Rb₅Mn₂O₈(O₂)₂ in P1̄, no. 2 by r2SCAN → formation energy per atom -1.5 eV atom⁻¹
Ba₃Ge₂Po₆ in R3̄c, no. 167 by HSE06 (remark: with spin-orbit coupling) → decomposition energy (negative if stable) 48 meV/atom
Lu2ZrN3 in P63/mmc, (10-10) surface by r2SCAN → surface energy γ 1.7 J/m²
ScGa3 in P63/mmc by r2SCAN → volume 17 Å^3/atom; vs experiment: ScGa3 (Pm-3m): volume = 17.17 Å³/atom (diffraction)
La₄AsP₃ in Pm3̄m, no. 221 by r²SCAN+rVV10 → volumetric mass density 5.34 g/cc, decomposition energy (negative if stable) 5 meV/atom, atomization energy per atom 5.64 eV atom⁻¹, density of states at the Fermi level 0.01 per eV per atom
CsCd4As3 in P4/mmm, elements: metals by r²SCAN+rVV10 → lowest antisite pair formation energy 2.00 eV
Y₂Te₃ in R3̄m, no. 166 by r²SCAN+rVV10 → volumetric mass density 5.39 g/cc, decomposition energy (negative if stable) 74 meV/atom, atomization energy per atom 4.85 eV atom⁻¹
MnV₂Se₃ in P6₃/mmc, no. 194 by r2SCAN → formation energy per atom -1.0 eV atom⁻¹
YCu₄In in F4̄3m, no. 216, spin-restricted by r2SCAN → theoretical energy band gap 0.0 eV
MgBAsO₅ in P2₁/c, no. 14 by DD-RSH-CAM with spin-orbit coupling → theoretical bandgap difference (lowest direct − fundamental, DD-RSH-CAM) 0.00 eV
Sr₁₆Ca₇AlNbW₇O₄₈ in P1, no. 1 by r²SCANh → formation energy per atom -3.1 eV atom⁻¹
Cs₂HgBe₁₁NiHf₁₂Te₁₂ in P1, no. 1 by r²SCAN+rVV10 → volumetric mass density 7.63 g/cc, decomposition energy (negative if stable) 21 meV/atom, atomization energy per atom 4.79 eV atom⁻¹, density of states at the Fermi level 0.21 per eV per atom
Ni10Pt6SiTe31 in P3m1, (0001) surface by the study of adsorption in HSE06 (starting from r²SCAN's structures) → energy of hydrogen adsorption with the Heyd–Scuseria–Ernzerhof (HSE06) functional -0.62 eV, energy of sulfur adsorption with the Heyd–Scuseria–Ernzerhof (HSE06) functional -0.39 eV, E_ads(H) − E_ads(S) (HSE06) -0.23 eV
LaReO₄(CO₃) in Pca2₁, no. 29 by r²SCAN+rVV10 → modulus of rigidity 20 GPa, Young modulus 53 GPa
LuFe₄P₂ in P4₂/mnm, no. 136 by r2SCAN → formation energy per atom -0.6 eV atom⁻¹
SrPt₄P₆ in C2/m, no. 12 by HSE06 → theoretical energy band gap 0.6 eV
Ba2MgSe3 in Pnma, (001) surface by r²SCAN+rVV10 → surface energy γ 0.6 J/m²
KCrO₃F in P1, no. 1 by DD-r²SCANH → DD-r²SCANH direct–fundamental gap difference E_g,dir − E_g 0.00 eV
PdPtSe₂ in P4₂/m, no. 84 by r2SCAN → volumetric mass density 9.57 g/cc, decomposition energy (negative if stable) 9 meV/atom, atomization energy per atom 4.09 eV atom⁻¹
TiNb₁₀VB₂₄ in P3̄m1, no. 164 by r2SCAN → volumetric mass density 6.54 g/cc, decomposition energy (negative if stable) 8 meV/atom, atomization energy per atom 6.96 eV atom⁻¹, density of states at the Fermi level 0.35 per eV per atom
RbSnSb in P6₃mc, no. 186 by r²SCAN+rVV10 → modulus of rigidity 15 GPa, Young modulus 38 GPa
Ta₈Zn₃(001) surface in C2/m, no. 12 by r2SCAN → work function φ 4.4 eV
LaAlN in P4/nmm, no. 129 by r²SCAN+rVV10 → bulk modulus K 107 GPa
TiWO₄ in P2/c, no. 13 by r²SCAN+U → formation energy per atom -2.5 eV atom⁻¹
SnTa2O6 in Pnma, N on O's site by r²SCAN, against HSE06's band edges → donor CTL below the CB minimum 1.99 eV, acceptor ionization energy 0.88 eV, depth of the deepest nitrogen defect level 0.88 eV
Zr₄AgHg₃ in I4/mmm, no. 139 by r2SCAN → volume 21 Å^3/atom
SeS₂ in C2, no. 5 by HSE06 → theoretical smallest direct band-gap energy E_g,dir 2.71 eV
Ti₈Al₄CN₃(0001) surface in P3̄m1, no. 164 by r2SCAN → surface energy γ 2.3 J/m²
RbScO₂(011) surface in P2₁2₁2₁, no. 19 by r2SCAN → surface energy γ 0.9 J/m²
HgTiTeO6 in P312, (0001) surface, on: cation by r2SCAN → H₂O adsorption energy at a metal or metalloid cation site -1.07 eV, NH₃ adsorption energy at a metal or metalloid cation site -1.60 eV, ΔΔE_ads(H₂O − NH₃) at a metal/metalloid ion site 0.53 eV
BeNiF₆ in P2₁/c, no. 14 by r²SCAN+rVV10 → volumetric mass density 3.71 g/cc, decomposition energy (negative if stable) 7 meV/atom, atomization energy per atom 4.09 eV atom⁻¹
HfZr₂TiFe₆Al₂ in P3m1, no. 156 by r2SCAN → modulus of rigidity 84 GPa, Young modulus 208 GPa